First-principles data

hydroxylated m-ZrO₂(1̄11) with 4.5 bridging OH/nm², MoO2Cl2 adsorbed on a full inhibitor layer of (dimethylamino)trimethylsilane (bound by SiMe3(NMe2) + H* → SiC3H9* + C2H7N; 3.0 per nm²), less one molecule per cell,, 1.33 nm² supercell | optB88-vdW//r2SCAN+rVV10 (remark: not checked against measurements; includes a rearrangement of the surface) | adsorption energy for molecular (undissociated) adsorption, negative if favourable: -1.93 eV
AlMe2Cl adsorbed on aminated monoclinic HfO2(001), with 3.8 bridging NH2 and 3.8 bridging OH per nm², molecular adsorption, coverage 0.95 nm⁻² | r2SCAN+rVV10 (remark: not checked against measurements; the surface is metastable, as it has a lower form) | E(adsorbate/surface) − E(surface) − ½E([AlMe2Cl]2): -1.38 eV
amorphous In-Ga-Zn-O (In:Ga:Zn = 3:2:1), O atom (bonded to 3 In; 3.07 Å from the defect) at an O vacancy holding two H (charge 0; as two H on metals; the missing O was bonded to 2 In, 1 Ga and 1 Zn; nearest metals Zn at 1.9 Å, Ga at 2.1 Å, In at 2.5 Å, In at 3.1 Å and In at 3.6 Å) | r²SCAN (remark: not checked against measurements; a learned potential made the glass; with the core hole its sign may differ) | O 1s binding energy shift in the initial-state approximation, relative to the O mean in the pristine film: -0.59 eV | O 1s binding energy shift without final-state effects, relative to the same atom in the absence of the defect: -0.30 eV
the reaction Al(C2H5)2(dmap)* → Al(C2H5)(dmap)* + C2H5* on Al-terminated θ-CuAl2(001), dmap: 1-dimethylamino-2-propoxide | rev-vdW-DF2 (remark: this method missed its lab check; the barrier may be far too high, as the path may not begin at the reactant's lowest pose) | Ea from the adsorbed reactant: 0.99 eV | energy of the activated complex relative to the reactant in the gas phase: -0.81 eV
4H-silicon carbide, Si_C–Hᵢ complex, 4H polytype, charge +1, Cs symmetry, local vibrational mode: the 2nd highest of 3 | HSE06 at r2SCAN's lattice | harm. freq.: 1054 cm⁻¹
titanium monosilicide (No. 62), diffusion of interstitial hydrogen, excluding tunneling effects, along an unspecified direction | r2SCAN + harmonic transition-state theory (remark: not checked against measurements) | DD/DH at 100 °C: 1.07 | DD/DH at 400 °C: 0.87 | DD/DH at 800 °C: 0.78
bare Rh(111), Si atom (in C4H12N2Si; bonded to 2 N, and to 3 Rh of the surface) of reacted SiH2(NMe2)2 (split into C4H12N2Si (on Rh) and 2 × H (on Rh)), coverage 1.01 per nm² | r2SCAN ΔSCF on r2SCAN+rVV10 geometries (remark: its lab check passed, but had no case like this; other products may be lower) | Si 2p3/2 binding energy (referenced to the Fermi level, calibrated to one measured line): 99.96 eV
polar orthorhombic (Pca21) ZrO₂ with Ti on 6.25% of the cation sites, (111) epitaxial film, biaxial strain of -2%, alloy modelled by one Zr₃₀Ti₂O₆₄ SQS, spatially uniform switching where the spacer layers turn polar and the polar layers turn into spacers | r2SCAN+rVV10 (remark: this method missed its lab check; real films switch at far lower fields) | intrinsic coercive field from the maximum slope of the switching path, forward: 8.3 MV/cm | homogeneous-switching coercive field from the path's steepest slope, backward: 8.3 MV/cm
amorphous In-Ga-Zn-O (In:Ga:Zn = 10:1:1), O atom (neighbours Zn at 2.04 Å (which has 5 O), In at 2.08 Å (5 O), In at 2.09 Å (6 O)), quench 3, defect-free, rearranged to lower energy, 1 eV broadening, energies calibrated to expt. ZnO peak | LAK with a full core hole on r2SCAN geometries (remark: not checked against measurements; a learned potential made the glass) | peak absorption cross section at the oxygen K edge (1st peak out of 2): 0.62 Mb | X-ray absorption cross-section σ at the 2nd of 2 O K-edge peaks: 0.77 Mb
otherwise H-covered Ge(001)-2×1 with its in-plane lattice constant strained by −3.0%, reaction Cl* + H* → HCl(g) (recombinative desorption) with one atom from each of two neighbouring top atoms that aren't dimerised (GeH-Cl and GeH-H), 2.41 nm² surface cell | RPBE//r2SCAN+rVV10 (remark: not checked against measurements) | reaction energy to the separated products: 0.05 eV | E_rxn, adsorbed final state, no desorption: 0.13 eV | desorption energy of the volatile product: -0.07 eV
amorphous In-Zn oxide (In:Zn = 1:3), Zn atom (bonded to 4 O at 1.89 to 2.14 Å), defect-free, quenched sample 1 | HSE06 on r2SCAN geometries (remark: such values missed their lab check; a learned potential made the glass) | electric quadrupole interaction constant C_Q(⁶⁷Zn): -24.7 MHz
zinc-blende indium phosphide, Inᵢ, charge +3, atom: In with 4 P at 2.58 Å and 6 In at 3.17 Å, part of the defect | r2SCAN ΔSCF (remark: such values missed their lab check, which had only other elements; one k-point can split like atoms by about 0.3 eV) | In 3d BE shift due to initial-state effects, relative to the perfect lattice: 1.71 eV
product complex (PC) for the ligand exchange SiF₄(g) + Zn(C₂H₅)₂(g) → SiF₃CH₂CH₃(g) + Zn(C₂H₅)F(g), singlet spin state | ωB97X-D3(BJ) | r_Si–F (bond cleaved in the reaction): 3.04 Å | Si-F Mayer bond order (bond broken by the reaction): 0.04 | r_Zn–C (bond cleaved in the reaction): 4.26 Å | Zn-C Mayer bond order (bond broken by the reaction): 0.00 | Si–C separation for the bond created by the reaction: 1.83 Å | Si-C MBO (bond formed on reaction): 1.15
loss of one Br atom from adsorbed SiHBr₂ to the surface, forming SiHBr* and Br*, on Si-terminated Mo₃Si(110) | optB88-vdW//rev-vdW-DF2 (remark: not checked against measurements) | reaction energy for separately adsorbed reactants and products: -0.01 eV
amorphous In-Hf oxide (In:Hf = 5:1) | DD-PBE0 (remark: a learned potential made the glass; not checked against measurements; larger cells give narrower gaps) | theoretical band gap with tail states: 3.16 eV
the aqueous cleavage of the Si-Si bond of SiH(SiH3)2-SiH3 (a cluster model of silicon) by HF with HCl, 3 further explicit waters, etchant at 1 mol/L, its parts already together, direct path with no adduct | PBE0-D3(BJ)/SMD//B3LYP-D4 (remark: this method missed its lab check) | free energy of the pre-reaction complex with respect to the isolated reactants at 25 °C: 27.7 kJ/mol | ΔGTS vs. isolated reactants (Si–F formation + Si–Si scission + 2 H transfers, T = 25 °C): 133.8 kJ/mol | product-complex free energy at 25 °C, referenced to the free reactants: -23.0 kJ/mol
amorphous organosilica (SiCOH) with a quarter of its siloxane linkages replaced by Si-CH₂-Si (represented by Si₃₂C₁₆O₄₈H₃₂), reaction Si-O + HCl → Si-Cl + H-O of one molecule with one Si-O bond, single typical site: bond length 1.62 Å, Si under attack with 3 O and 1 C neighbors, departing O with 2 Si neighbors and a bond angle of 142° | r2SCAN+rVV10 (remark: this method missed its lab check on reaction energies; the glass is a bond-switching model; the attacked bond doesn't fully break) | free energy change of the reaction at 25 °C with every gaseous species at 1 bar: 2.05 eV | free energy change of the reaction at 400 °C with every gaseous species at 1 bar: 2.65 eV | free energy change of the reaction at 900 °C with every gaseous species at 1 bar: 3.43 eV
fluorinated rutile GeO2(110), with 5.6 terminal F and 5.6 bridging F per nm², etch step *GeF2 + HF(g) → *GeF2-F + H (on 1 O) (HF splitting its H-F bond), at a site with one Ge that starts bonded to O at 1.84, O at 1.84, O at 1.86, O at 1.86, F at 1.92 and F at 1.92 Å, 1.07 nm² cell | r2SCAN+rVV10 (remark: sensitive to the slab's thickness) | ZPE correction to the reactant adsorption energy: 0.06 eV
CF₃ adsorbed on a bare NiAl(110) slab, molecular adsorption, coverage 1.08 nm⁻² | rev-vdW-DF2 (remark: at best metastable, as a reacted form is lower in r2SCAN+rVV10) | min. d(C–Al), adsorbate C to surface Al: 2.09 Å
amorphous In-Ga-Zn-O (In:Ga:Zn = 2:1:2), In atom (neighbours O at 2.03, 2.06, 2.08 and 2.08 Å; nearest metal Zn at 3.03 Å), pristine structure from quench run 4 | r2SCAN ΔSCF (remark: not checked against measurements; a learned potential made the glass) | In 3d XPS binding energy shift vs. the mean over In atoms in the defect-free film: 0.15 eV
amorphous In-Zn oxide (In:Zn = 1:1), O atom (bonded to 3 In and 1 Zn; 3.05 Å from the defect) at interstitial H (charge +1; as a hydroxyl; nearest metals Zn at 2.2 Å, Zn at 2.3 Å, In at 2.4 Å, Zn at 2.8 Å and In at 2.9 Å) | HSE06 on r2SCAN geometries (remark: such values missed their lab check; a learned potential made the glass; the sign means little, as η is near 1) | oxygen-17 quadrupolar coupling C_Q: -1.96 MHz
a 6-atom Ta cluster on Si(111), with one CH3 on each top Si atom, lowest form found, unreacted with the surface | HSE06+D3(BJ)//r2SCAN+rVV10 (remark: the same calculation in r2SCAN+rVV10 missed its lab check; rests on an intact structure that is metastable against reacting with the surface) | fragmentation energy, N → 4 + 2 atoms, both fragments adsorbed: 7.21 eV
gaseous CaCl, name: calcium monochloride | binary-encounter-Bethe (BEB) theory on Hartree-Fock orbitals with an ωB97M-V threshold (remark: not checked against measurements) | electron-impact ionization rate constant (Maxwellian EEDF, Te = 2 eV): 2.6e-15 m³/s | electron-impact ionization rate constant (Maxwellian EEDF, Te = 3 eV): 9.8e-15 m³/s | electron-impact ionization rate constant (Maxwellian EEDF, Te = 5 eV): 3.3e-14 m³/s | electron-impact ionization rate constant (Maxwellian EEDF, Te = 10 eV): 1e-13 m³/s
Si–O bond cleavage in Si(OSiH₃)₂F-OSiH₃ (SiO₂ cluster model) by HF with H₃PO₄ in aqueous solution, reactants plus 3 explicit H2O, preformed etchant complex conc. 1 M, associative mechanism, alt. to lowest path found | ωB97M-V/C-PCM//B3LYP-D4 (remark: this method missed its lab check) | ΔG‡(25 °C, largest rise from reactants or any earlier minimum): 71.3 kJ/mol
4H-Ag (P63/mmc) | r²SCAN | a: 2.901 Å | length of lattice vector c: 9.504 Å [experimental value: a = 2.886, c = 10 Å (diffraction)]
reaction Cr(OH)₂(g) + e⁻ → Cr(OH)(g) + OH⁺(g) + 2e⁻ | B2GP-PLYP-D3(BJ)//ωB97X-D3(BJ) (remark: not checked against measurements) | 0 K thermochemical limit for the reaction: 17.11 eV
gas-phase ion-pair formation e⁻ + norbornadiene → C7H7⁺ (SMILES C1=CC2C=C[C]1C2) + H⁻ + e⁻, parent molecule: bicyclo[2.2.1]hepta-2,5-diene | ωB97M-V//ωB97X-D3(BJ) (remark: not checked against measurements) | 0 K thermochemical limit for the reaction: 11.07 eV
NH₂ on (CH₃)₃CN-precovered Mo(110) (1.7 (CH₃)₃CN/nm²), surface cell area 1.75 nm² | r2SCAN+rVV10//rev-vdW-DF2 (remark: the same calculation in rev-vdW-DF2 missed its lab check on clean surfaces; the clean surface's cell may differ in width) | ΔE_ads relative to the clean surface (positive = weaker adsorption): -0.01 eV
hydrogenated amorphous silicon, with 10% H (modelled as H12Si108), reaction Si-Si + H2 → Si-H + H-Si of one molecule with one Si-Si bond, at one 2.36 Å bond picked as typical, with the attacked Si bonded to 4 Si, and the leaving Si to 4 Si at angles of 88°, 102° and 111° to the bond | r2SCAN+rVV10 (remark: not checked against measurements; a learned potential made the glass; some cells of the glass have a lower form) | pre-reaction complex (PRC) formation energy from the free gas molecule and the empty glass host: 0.45 eV
Ag atom occupying an Cu site in amorphous Cu₅₀Zr₅₀, sample mean, one value per site | r²SCAN (remark: this method missed its lab check; a learned potential made the glass; only 1 site gave a value; sites were chosen for an easy hop of the host's atom) | vacancy-hop activation energy relative to Cu self-diffusion (migration barrier difference minus binding energy): -0.20 eV
wurtzite AlN (P63mc), vacancy of Al next to a vacancy of N, charge +1, spin 1/2, about C1 symmetry, nucleus: N with 3 Al at 1.86 to 1.88 Å, with the most spin | PBEsol on HSE06 geometries | a_iso(¹⁴N): 19.4 MHz | ¹⁴N anisotropic hyperfine constant b (A∥ = a + 2b): 28.0 MHz | quadrupolar coupling constant CQ for nitrogen-14: 3.98 MHz | spin-up minus spin-down electron count in the atom's Voronoi cell: 0.622 electrons
Ru (P63/mmc), Pt on Ru's site at the basal ⟨a⟩ edge dislocation, Burgers vector 1/3⟨11-20⟩, line along ⟨1-100⟩, glide plane (0001), one defect per 9.3 Å of line | GGA-PBEsol | distance between Pt and its closest neighboring atom in the bulk: 2.66 Å | q_Löwdin(Pt), bulk: 0.37 e